Simulation summary

## MgCd3Zn2S6 (space group P3m1), -1% biaxial strain in the (0001) plane
HSE06@PBE results
computed energy band gap: 2.39 eV

## LaAlO3 (space group Imma), +3.6% biaxial strain in the (001) plane, other dimensions held
r2SCAN results
computed energy band gap: 4.25 eV
observed: unstrained LaAlO3 (rhombohedral perovskite, R-3c): band gap = 5.5 eV (single crystal, 300 K, VUV optical absorption)

## ZnMn2Te4 (space group Fd-3m, No. 227), under biaxial strain of +0.8% in the (110) plane
PBEsol results
computed energy band gap: 0.00 eV

## Sc2GaAlS6 (space group R3, No. 146)
B3LYP results
computed energy band gap: 2.88 eV

## Sn3SiGe2 (space group Imm2, No. 44), under biaxial strain of +2% in the (001) plane
PBE results
computed energy band gap: 0.00 eV

## ferroelectric LiTaO3 (space group R3c)
PW91 results
computed energy band gap: 3.70 eV
observed: band gap = 4.5 eV (UV absorption edge)

## B2NP (space group Cmm2)
PBE+D3(BJ) results
computed energy band gap: 0.60 eV

## CdZnS2 (space group R3m, No. 160)
HSE06 results
computed energy band gap: 2.39 eV

## Hg2Zn2S3Te (space group P3m1, No. 156)
PBE results
computed energy band gap: 0.00 eV

## AsSe (space group Fm-3m, No. 225), in the unit cell of AsTe
PBE results
computed energy band gap: 0.00 eV
observed: unstrained AsSe (amorphous): optical gap = 2.0 eV (approximate)

## SiGe5N8 (space group I-4, No. 82), under biaxial strain of -2% in the (001) plane
HSE06@PBE results
computed energy band gap: 3.65 eV

## Ga3SbN4 (space group P3m1, No. 156), in the unit cell of Ga3AlN4
HSE06 results
computed energy band gap: 0.00 eV

## Ca3NBi (space group Pm-3m, No. 221), in the unit cell of Sr3NBi
LDA results
remark: doubtful: the gap is so narrow that the bands may be crossed or inverted
computed energy band gap: 0.06 eV

## β-Si3N4 (space group P63/m)
HSE06 results
computed energy band gap: 5.71 eV
observed: Si3N4 (amorphous): band gap = 5.0 eV (approximate value)

## rock-salt BaTe
PBE results
computed energy band gap: 1.57 eV

## AsB3O6 (space group C2, No. 5), uniaxial strain ∥ [001]: +2%
HSE06@PBE results
computed energy band gap: 6.03 eV

## ScTaO4 (space group P-4m2, No. 115), at 1.5 GPa
HSE06 results
computed energy band gap: 4.06 eV

## Ta2O5 (space group Pmm2), +2% biaxial strain in the (001) plane
PBE0@PBE results
computed energy band gap: 4.32 eV
observed: Ta2O5 (phase not stated): band gap = 4.0 eV (n-type)

## W3S4Se2, 2D slab
HSE06 results
computed energy band gap: 2.25 eV

## GeSn3O4 (space group P4mm, No. 99)
PBE0 results
computed energy band gap: 1.43 eV

## M'-LuTaO4 (space group P2/c, No. 13), uniaxial strain ∥ [010]: +1%
LAK results
computed energy band gap: 4.82 eV

## Pd3AlPb2Cl2 (space group Imm2, No. 44)
LDA results
computed energy band gap: 0.00 eV

## LiCuGa2S4 (space group Aem2, No. 39)
PBE0 results
computed energy band gap: 3.13 eV

## AgCu2Al (space group Imm2, No. 44), uniaxial strain ∥ [001]: -1.6%
PBE results
computed energy band gap: 0.00 eV